When Cd5Sn (R32) (+1% biaxial strain in the (0001) plane) is calculated with LAK, the density of states N(E) averaged over approximately EF ± 0.2 eV is 0.376 states/eV per atom.

We ran LDA on CuSiO3 (Pmn21) (at 1 GPa) and found that its mean atomic volume is 11 A^3/atom. Measurements on CuSiO3 (R-3) at ambient pressure find a volume of 15.50 Å³/atom (diffraction).

We ran PET-OMat-S (machine-learned potential) on HfZr₄C₂N₃ (R-3m) and found that its compression modulus is 230 GPa.

We ran LDA on WTa6 (Fmmm) and found that its density of states N(E) averaged over approximately EF ± 0.2 eV is 1.167 states/eV per atom.

We ran PBEsol on CsNbWO₆ (cesium niobium tungsten oxide) (Imma) (+4.5% biaxial strain in the (100) plane) and found that its strain energy is 48.58 meV/atom and its average in-plane stress (σxx + σyy)/2 (tensile > 0) is 10.88 GPa.

When NbSiC₂ (P6₃mc) is calculated with SevenNet-l3i5 (machine-learned potential), the G_VRH is 59.41 GPa, the Young's modulus (Voigt–Reuss–Hill average) is 160.5 GPa, the elastic stiffness constant C11 is 292.0 GPa, the elastic stiffness constant C12 is 117.6 GPa, the elastic stiffness constant C13 is 122.3 GPa and the elastic stiffness constant C33 is 301.6 GPa.

When intermetallic RhNi₂Al₃ (P-3m1) is calculated with SevenNet-l3i5 (machine-learned potential), the ΔEf is -0.8 eV/atom.

When Pb₆SSe₅ (Cm) is calculated with vdW-DF-cx+U, the electron effective mass is 0.24 mₑ.

We ran PBEsol on Co₃Si (cobalt silicide) (P6₃/mmc) (spins ferromagnetic) and found that its ΔEf is -0.3 eV/atom.

When CdSn₅O₆ (cadmium tin oxide) (Cm) is calculated with MACE-MPA-0+D3(BJ) (machine-learned potential), the mean atomic volume is 18 A^3/atom.

When Ge₂SiN₄ (I-42d) is calculated with PBEsol, the electron effective mass is 0.31 mₑ.

We ran PBEsol on SrCaMn₂O₆ (strontium calcium manganese oxide) (P4/mmm) (remark: not the ground state) and found that its largest on-site spin moment is 2.583 μB.

We ran PBE on a sheet of Pb₂SSe (remark: doubtful) and found that its electron affinity (EA) is 2.9 eV.

When B11 ZrAg is calculated with LDA, the density of states N(E) averaged over approximately EF ± 0.2 eV is 0.550 states/eV per atom and the average Fermi velocity is 4.871 10⁵ m/s.

We ran r2SCAN+rVV10 on CdZnO₂ (cadmium zinc oxide) (P4/mmm) and found that its ΔEf is -1.2 eV/atom.

When WMoS₂Se₂ (P3m1) is calculated with LDA (remark: doubtful: the gap is so narrow that the bands may be crossed or inverted), the calculated smallest direct gap is 0.156 eV. In experiments on WMoS2Se2 (alloy, P63/mmc), the optical gap is 1.74 eV (nanostructure, UV-Vis absorbance).

We ran MACE-MPA-0 (machine-learned potential) on t-ZrO₂ (-1% biaxial strain in the (001) plane) and found that its strain energy is 3.708 meV/atom and its average in-plane stress (σxx + σyy)/2 (tensile > 0) is -5.105 GPa.

When Mg₂SnSiN₄ (I-4) is calculated with PET-OMat-S+D3(BJ) (machine-learned potential) (remark: without LO-TO splitting), the ω_max(Γ) is 769 cm-1.

We ran SevenNet-l3i5 (machine-learned potential) on Ag₂PbGeO₄ (P-3m1) and found that its G_VRH is 20.35 GPa, its Young's modulus (Voigt–Reuss–Hill average) is 56.99 GPa, its elastic stiffness constant C11 is 108.1 GPa, its elastic stiffness constant C12 is 60.61 GPa, its elastic stiffness constant C13 is 86.43 GPa and its elastic stiffness constant C33 is 272.7 GPa.

We ran PBE+D3(BJ) on CuBr (I41/amd) and found that its lowest optical phonon frequency at Γ (imaginary shown as negative) is -79.04 cm-1.

When HfCoSi₄ (hafnium cobalt silicide) (Amm2) (on the lattice of HfTiSi4) is calculated with PBEsol, the nearest-neighbor distance averaged over all atoms is 2.470 Å and the mean distance between the cobalt site and the 10 closest atoms is 2.573 Å.

We ran PET-OMat-S (machine-learned potential) on rocksalt ZnS (Fm-3m) and found that its relative energy E_rel (reference: P3m1 structure) is 322.2 meV/atom.

When Ag₂As₂S₃Te₃ (Cm) (on the lattice of Ag2Sb2S3Te3) is calculated with PBE, the nearest-neighbor distance averaged over all atoms is 2.479 Å and the average first-shell bond length around the As site is 2.536 Å.

When Mn₃Fe₃GaGe (manganese iron gallium germanide) (P4mm) is calculated with PBEsol, the net magnetic moment μ is 1.5 μB/atom.